First-principles data

Compound & Symmetry & Case & Theory & Remark & Result & experiment \\
\hline
HgCs$_{2}$F$_{4}$ & I4/mmm, No. 139 & +3% (001) biaxial strain & GLLB-SC & - & calculated E$_{gap}$ 4.63 eV & - \\
LiAgO & P4/mmm, No. 123 & - & SevenNet-0 (machine-learned potential) & - & Hill shear modulus 35.51 GPa; Hill-averaged Young's modulus 92.26 GPa; C$_{11}$ 135.6 GPa; C$_{12}$ 37.28 GPa; C$_{13}$ 19.22 GPa; C$_{33}$ 294.8 GPa & - \\
TaWAs2 & Pmm2 & - & DFT (LDA) & - & DOS within ~0.2 eV of E$_{F}$ 0.398 states/eV per atom; ⟨v$_{F}$⟩ 4.622 10⁵ m/s & - \\
spinel In$_{2}$CdO$_{4}$ & - & -3% (110) biaxial strain & DFT-PBEsol & - & strain energy per atom 16.76 meV per atom; mean in-plane stress σ$_{∥}$ (positive = tensile) -6.182 GPa & - \\
Sr2YV3O8 & P4/mmm & - & DFT-r2SCAN & - & total magnetic moment per atom 0.43 μB/atom & - \\
Zr3Nb2N5 & R-3m & - & r²SCAN+rVV10 & doubtful: it includes the strain energy of another functional's geometry & formation energy -1.68 eV per atom & - \\
Zn$_{4}$MgO$_{5}$ & I$\bar{4}$m2, No. 119 & +2% (110) biaxial strain & MACE-MPA-0 (machine-learned potential) & - & strain energy per atom 3.126 meV per atom; mean in-plane stress σ$_{∥}$ (positive = tensile) 1.959 GPa & - \\
HgPb$_{2}$SeTe$_{2}$ & P3m1, No. 156 & - & SevenNet-0 (machine-learned potential) & without LO-TO splitting & top zone-centre optical mode 133 1/cm & - \\
Al$_{2}$NP & Pmn2$_{1}$, No. 31 & - & DFT-PBEsol & doubtful: the gap is so narrow that the bands may be crossed or inverted & calculated smallest valence-to-conduction band gap at the same k-point 0.140 eV & - \\
NbTiPb$_{2}$O$_{6}$ & P4/mmm, No. 123 & - & SevenNet-l3i5 (machine-learned potential) & - & bulk modulus B 161 GPa & - \\
SiGe & P3m1, No. 156 & under 4 GPa pressure & PET-MAD-S 1.6 (machine-learned potential) & - & atomic volume 20.5 Å³ per atom & - \\
LiNbO3 & C2/m & - & PW91 & - & atomic volume 12.5 Å³ per atom & LiNbO3 (R3c): volume = 10.62 Å³/atom (293 K, diffraction) \\
In3GaP3As & Pmm2 & +1.2% biaxial strain in the (001) plane & DFT-PBEsol & - & strain energy per atom 1.869 meV per atom; mean in-plane stress σ$_{∥}$ (positive = tensile) 1.085 GPa & - \\
Re$_{2}$W$_{2}$S$_{3}$Se$_{5}$ & P3m1, No. 156 & - & PBE+D3(BJ) & - & atomic volume 18.7 Å³ per atom & - \\
NiRhAs & P4/nmm, No. 129 & - & DFT-PBE & - & atomic volume 13.7 Å³ per atom & volume = 13.05 Å³/atom (diffraction) \\
tetragonal SiS$_{2}$ & - & (001) in-plane biaxial strain of +1.6%, no out-of-plane cell relaxation & PET-OMAD-S (machine-learned potential) & without LO-TO splitting & top zone-centre optical mode 532 1/cm & unstrained SiS2 (bulk chain structure of edge-sharing tetrahedra, Ibam): highest zone-centre phonon = 630 cm⁻¹ (Raman) \\